{"compound": "Cu7Ge", "space_group": "Fm-3m, cubic", "system": "under +1.5% shear between [110] and [001]", "method": "r2SCAN meta-GGA", "mean distance to the nearest neighbour [Å]": 2.547, "shortest distance from Ge to its first shell of neighbours [Å]": 2.547, "longest distance from Ge to its first shell of neighbours [Å]": 2.574}
{"compound": "ZrTiNi2Ge4", "space_group": "P4mm, tetragonal", "system": "at 5 GPa", "method": "HSE06 hybrid DFT", "volume [Å³/atom]": 15}
{"compound": "Y2PtSi", "space_group": "Amm2, orthorhombic", "method": "WC", "density of states within about 0.2 eV of the Fermi level [states/eV per atom]": 0.643, "mean Fermi velocity [10⁵ m/s]": 3.077}
{"compound": "trigonal elemental selenium", "space_group": "P3121, trigonal", "method": "DFT-LDA", "remark": "doubtful: it relaxed to a cell whose proportions differ from the given one's by over 8%", "volume [Å³/atom]": 23, "observed": "volume = 27.10 Å³/atom (diffraction)"}
{"compound": "ScCoSi", "space_group": "P4/nmm", "system": "on the lattice of LuCoSi", "method": "HISS", "computed band gap [eV]": 0.0}
{"compound": "wurtzite cadmium monosulfide", "space_group": "P63mc, hexagonal", "system": "(0001) biaxial strain, ε = +4.5%", "method": "M06", "computed band gap [eV]": 2.4, "observed": "unstrained CdS (wurtzite, P63mc): band gap = 2.42 eV (at Γ)"}
{"compound": "scandium orthovanadate (ScVO4)", "space_group": "Cmcm, orthorhombic", "method": "HSE06 hybrid DFT", "remark": "without LO-TO splitting", "highest zone-center phonon [cm-1]": 970, "observed": "ScVO4 (I41/a): highest zone-centre phonon = 826.1 cm⁻¹ (powder, Raman)"}
{"compound": "NbMoRuPt", "space_group": "Pmmm, orthorhombic", "method": "PET-MAD-S 1.6 (machine-learned potential)", "remark": "without LO-TO splitting", "highest zone-center phonon [cm-1]": 221}